Formula; Symmetry; Theory; Remark; Result; measured
NaCo12Ni8InGaB6; F-43m; DFT-r2SCAN; -; "largest site-resolved magnetic moment 1.64 μ_B; saturation magnetization 0.81 T; absolute spin polarisation at the Fermi level 44 %; lowest energy among non-FM spin configurations, referenced to FM 41 meV per magnetic atom"; -
rutile manganese(IV) oxide; -; r2SCAN+U; -; "largest site-resolved magnetic moment 2.52 μ_B; saturation magnetization 0.00 T; lowest energy among non-FM spin configurations, referenced to FM -31 meV per magnetic atom"; ordered moment 2.34 μB (rutile, for Mn, neutron scattering)
U3Ni3As4; I-43d; DFT-r2SCAN; -; "largest site-resolved magnetic moment 1.94 μ_B; saturation magnetization 0.39 T; lowest energy among non-FM spin configurations, referenced to FM 1 meV per magnetic atom"; -
ScAl; I-4; DFT-r2SCAN; the magnetic order is undecided; "largest site-resolved magnetic moment 0.65 μ_B; saturation magnetization 0.03 T; absolute spin polarisation at the Fermi level 7 %"; -